Within MACE-MPA-0+D3(BJ) (machine-learned potential), ferroelectric LiNbO3 is found to have an atomic volume of 10.8 Å3/atom. When it is measured, the volume is 10.62 Å³/atom (diffraction).
Within rSCAN, a two-dimensional structure of BrIn is found to have an electron affinity χ of 2.59 eV.
BaClSb (space group Cc) was studied in SCAN, where its computed minimum vertical band gap equals 0.569 eV.
Cu2GeSe3(0 1 0) surface (space group Cc) (d_slab = 17.9 Å) was studied in PBE, where its VBM depth below vacuum equals 4.78 eV.
Neutral antisite selenium on the sulfur sublattice (site 1 of 3) in a sheet of HfSSe (calculated in a cell of 27 atoms) was studied in PBEsol, where its electron affinity χ equals 5.08 eV.
Phosphorus at the oxygen position (site 2 of 4) in ordered YTa0.5Nb0.5O4 (space group C2) (P doping level: 12.5%) was studied in r2SCAN, where its lattice parameter a equals 7.035 Å, its lattice parameter b equals 10.82 Å, its lattice parameter c equals 5.309 Å, its mean shortest interatomic distance from the doping site equals 1.980 Å and its ΔV/V (per-atom volumes) equals 6.431 %.
Within PBE, gallium at the silicon position (next to 3 Ge and 1 Si) in ordered Sn0.125Si0.375Ge0.5 (space group Cm) (Ga doping level: 8.33%) is found to have a computed highest occupied to lowest unoccupied eigenvalue gap of 0.000 eV.
Ba3HfO5 (space group I4/mcm) was studied in LDA (remark: doubtful: it includes the strain energy of another functional's geometry), where its formation energy from the elements equals -3.12 eV atom⁻¹.
Within PBEsol, a neutral Sn vacancy in SnSiO4 (space group Cmmm) (under +2% of biaxial strain in the (001) plane ({001} on the underlying tetragonal axes), 24-atom cell) is found to have an average outward displacement of the defect's nearest neighbors of 0.068 Å and a maximum host-atom displacement Δr_max of 0.223 Å.
CdP2Sn(11-20) surface (space group R3m) (d_slab = 8.5 Å) was studied in PBE, where its electron affinity χ equals 4.58 eV. Measurements on CdP2Sn (chalcopyrite, I-42d) find an electron affinity of 4.41 eV.
Within PBE, a neutral N vacancy (site 8 of 8) in Ge2SiN4 (space group Pm) (42-atom cell) (remark: doubtful: the moment doesn't fit the electron count, so bands are partly filled on this k-mesh) is found to have a total magnetic moment per cell of 0.667 μ_B and a maximum atom-resolved spin moment of 0.041 μ_B.
Within PBE+D3(BJ), bromine at the chlorine position in ClPSi (space group P1) (1-in-10 replacement) is found to have a lattice parameter a of 5.413 Å, a lattice parameter b of 5.456 Å, a lattice parameter c of 6.183 Å, a mean shortest interatomic distance from the doping site of 2.244 Å and a ΔV/V (per-atom volumes) of 0.650 %.
A neutral Sn-on-Se antisite (site 2 of 3) in Pb4SnSe5 (space group C2/m) (30-atom cell, from the pure elements) was studied in SevenNet-0 (machine-learned potential), where its E_f equals 1.61 eV.
pyrite-type PdSe2(1 0 0) surface (d_slab = 9.3 Å) was studied in PET-OMat-S (machine-learned potential), where its surface energy σ equals 0.21 J/m^2.
Within WC, InLi3(1 1 0) surface (space group Fm-3m) (d_slab = 4.7 Å) (remark: doubtful: it includes the strain energy of another functional's geometry) is found to have a surface energy σ of 0.60 J/m^2.
A neutral oxygen interstitial in Ga2InN3 (space group P-3m1) (supercell size: 24 atoms, reference: pure elements) was studied in LAK (remark: doubtful: it includes the strain energy of another functional's geometry), where its E_f equals 1.66 eV.
A sheet of ScNbS4 (space group P2/m) (3 layers) was studied in PBE+D3(BJ), where its cleavage energy Ecl equals 0.52 J/m^2.
Arsenic at the silicon position in B20 RuSi (1-in-16 replacement) was studied in r2SCAN, where its lattice parameter a equals 4.723 Å, its avg. dopant–NN distance (13 neighbors) equals 2.757 Å and its ΔV/V (per-atom volumes) equals 0.871 %.
CuNi(1 0 0) surface (space group C2/m) (d_slab = 8.1 Å) was studied in vdW-DF-C09, where its density of electronic states g(E) within roughly 0.2 eV on either side of the Fermi level equals 1.168 states/eV per atom, its spin polarization ratio near the Fermi energy equals -56.15 % and its maximum atom-resolved spin moment equals 0.335 μ_B.
The (001) surface of α-Sn (space group Fd-3m) (13.1 Å film, hydrogen-capped) was studied in PBE+D3(BJ), where its electron affinity χ equals 4.05 eV.
ordered Mg0.5Cd0.5Se (space group R3m) was studied in PET-MAD-S 1.6 (machine-learned potential), where its atomic volume equals 27.5 Å3/atom.
ordered Al0.25In0.75P (space group P-43m) was studied in PBEsol+D3, where its computed largest energy gap near the Fermi level equals 1.320 eV and its computed highest occupied to lowest unoccupied eigenvalue gap equals 1.320 eV. In the lab, Al0.25In0.75P (alloy, P63mc) shows a band gap of 2.05 eV (nanostructure, 300 K, cathodoluminescence).
NiRu (space group P4/mmm) was studied in SevenNet-l3i5 (machine-learned potential), where its atomic volume equals 12.3 Å3/atom.
Within PBEsol, ClLi4P (space group R-3m) is found to have an atomic volume of 18.0 Å3/atom.